Calculated properties

## Na2ReI3Br3, free-standing 2D crystal
DFT-PBE results
net moment: 0.33 μB/atom

## Cd2SSe in P3m1, no. 156
r2SCAN+D4 results
remark: doubtful: it includes the strain energy of another functional's geometry
energy of formation: -0.77 eV/atom

## Si2N2O in Cmc21
DFT-PBE results
lattice constant a: 8.966 Å
lattice constant b: 5.550 Å
lattice constant c: 4.898 Å
experiment: a = 8.891, b = 5.478, c = 4.83 Å (diffraction, on the paper's own axes)

## W2Mo2S7Te in P3m1, neutral Mo-on-W antisite (next to 6 S), 36-atom cell, from the pure elements
r2SCAN+D3(BJ) results
defect formation energy: -0.23 eV

## TiVNb2O8 in Immm, no. 71
DFT-PBEsol results
density of states within about 0.4 eV of the Fermi level: 0.466 states/eV per atom
spin polarisation near the Fermi level: 50.69 %
largest spin moment on one atom: 1.637 μB
energy of mixing from VNbO4 and TiNbO4 in the Cmmm structure: -7.775 meV/atom

## hafnium(IV) telluride in P-3m1, no. 164, Ti_Hf defect, 1 of 9 replaced
PBE+D3(BJ) results
density of states within about 0.4 eV of the Fermi level: 0.310 states/eV per atom

## InGaSeTe in P3m1, no. 156
PET-MAD-S 1.6+D3(BJ) (machine-learned potential) results
remark: without LO-TO splitting
top optical phonon: 258 cm-1

## Ge3Sb6Se2STe9, sheet
DFT (LDA) results
remark: doubtful
electron affinity: 4.92 eV